First-principles data

When ZrCr6Si6 (P6/mmm) is calculated with PBE, the magnetic moment per atom is 0.0 Bohr magnetons per atom.
When unstrained Co1 Fe1 Ni1 Pd1 (alloy, Fm-3m) is measured, the saturation moment per atom is 1.453 μB (50 K, isothermal magnetization). When Co1 Fe1 Ni1 Pd1 (#47) (+2.4% shear deformation between [001] and [100]) is calculated with PBEsol, the magnetic moment per atom is 1.4 Bohr magnetons per atom.